Calculated properties

Task: estimate the PBE0@PBE result for ordered In0.25Ga0.375Al0.375N in Pm (-0.5% isotropic strain within the (100) plane).
Answer: calculated minimum direct band gap 3.333 eV

Q: What does DFT (LDA) give for InGa3P3As in Cm?
A: The E_f is -0.3 eV per atom.

Q: What does DFT-PBE give for CrNbO4 in Cmmm (spins alternating (010) planes)?
A: The magnetization M is 0.0 μB per atom.

Task: estimate the DFT (LDA) result for GeZr2O6 in Immm (fixed HfZr2O6 cell).
Answer: m_e* 0.51 m0

Task: estimate the rigid-ion Morse (force field) result for ScAlO3 in R32 (-1.5% isotropic strain within the (11-20) plane).
Answer: cell volume per atom 10 A^3/atom
When unstrained ScAlO3 (Pnma) is measured, the volume is 9.30 Å³/atom (diffraction).

Task: estimate the SevenNet-l3i5 (machine-learned potential) result for YSc2InN4 in I-4m2 (+0.75% biaxial strain in the (001) plane).
Answer: cell volume per atom 13 A^3/atom

Q: What does HSE06@PBE give for ordered GeS0.25Se0.5Te0.25 in Pm (+0.5% axial strain in the [010] direction)?
A: The calculated energy band gap is 0.9 eV.

Task: estimate the MACE-MPA-0 (machine-learned potential) result for PbAl2SnO6 in P4/mmm.
Answer: single-crystal elastic constant C44 47.83 GPa

Task: estimate the BLYP result for Nb2VN3 in Immm (P = 4.5 GPa).
Answer: magnetization M 0.2 μB per atom

Task: estimate the DFT-PBEsol result for ε-NbN in P63/mmc (initial space group P63/mmc, form 1).
Answer: electronic DOS in a window of about ±0.2 eV centered on the Fermi energy 0.581 states/eV per atom

Task: estimate the DFT-PBE result for CuCr4VS8 in F-43m (under biaxial strain of +3% in the (001) plane, other dimensions fixed) (remark: not the ground state).
Answer: average distance from each atom to its closest neighbor 2.374 angstrom, shortest center-to-vertex distance in the Cr coordination polyhedron 2.392 angstrom and first-shell Cr bond distance (max.) 2.504 angstrom

Q: What does DFT-PBE give for cubic SrTiO3 in Pm-3m (+1% biaxial strain in the (001) plane, other dimensions held)?
A: The average distance from each atom to its closest neighbor is 2.145 angstrom, the shortest center-to-vertex distance in the O coordination polyhedron is 1.971 angstrom and the first-shell O bond distance (max.) is 1.990 angstrom.

Task: estimate the DFT-PBEsol result for ordered Si0.5Sn0.5 in P63/mmc.
Answer: cell volume per atom 22 A^3/atom

Q: What does r²SCAN+rVV10 give for Ge2Ga2Se5 in P-3m1?
A: The electronic DOS in a window of about ±0.2 eV centered on the Fermi energy is 0.138 states/eV per atom.

Q: What does DFT (LDA) give for Al3As2Sb in P3m1 (+1.5% biaxial strain in the (10-10) plane)?
A: The direction-averaged hole mass m_h (harmonic mean) is 0.227 m0, the strain energy is 4.572 meV atom⁻¹ and the mean biaxial stress (tension positive) is 1.977 GPa.

Q: What does rSCAN give for Li7Mn4IrO12 in C2?
A: The calculated energy band gap is 0.6 eV.

Task: estimate the BLYP result for MgCo6Si4Ge2 in P3m1 (-2% isotropic strain within the (0001) plane).
Answer: electronic DOS in a window of about ±0.4 eV centered on the Fermi energy 0.501 states/eV per atom

Q: What does DFT-HSE06 give for an ultrathin sheet of SnCdSSe (isotropic in-plane strain of +0.8%)?
A: The calculated energy band gap is 1.2 eV.

Q: What does DFT-PBE give for AuAlSb4O12 in P2/m (+0.8% isotropic strain within the (010) plane) (remark: doubtful)?
A: The electronic DOS in a window of about ±0.4 eV centered on the Fermi energy is 0.102 states/eV per atom.

Q: What does PBE+D3(BJ) give for Bi2TeSe in P3m1 (-1% biaxial strain in the (0001) plane)?
A: The unit cell dimension a is 4.281 angstrom, the c is 23.43 angstrom, the density is 8.368 g cm⁻³, the average distance from each atom to its closest neighbor is 3.010 angstrom, the shortest center-to-vertex distance in the Se coordination polyhedron is 2.894 angstrom and the first-shell Se bond distance (max.) is 3.109 angstrom.

Q: What does DFT-PBE give for AgAlSn2O6 in P4/mmm?
A: The cell volume per atom is 13 A^3/atom.

Task: estimate the MACE-MPA-0 (machine-learned potential) result for NaAgCl2 in P3m1.
Answer: lowest optical-branch frequency at the BZ center (negative for an imaginary mode) 32.11 cm⁻¹

Q: What does DFT-PBE give for Mg2Er3Cr13 in R-3m?
A: The unit cell dimension a is 5.102 angstrom and the c is 36.16 angstrom.

Task: estimate the PET-MAD-S 1.6 (machine-learned potential) result for Al4AsPSb2 in Pm.
Answer: Hill shear modulus 34.94 GPa, polycrystalline Young's modulus (Hill) 87.85 GPa, Poisson's ratio (Voigt–Reuss–Hill average) 0.257, estimated Vickers hardness (empirical correlation) 5.276 GPa, v_L (polycrystal) 5.342 km s⁻¹ and isotropic aggregate V_S 3.054 km s⁻¹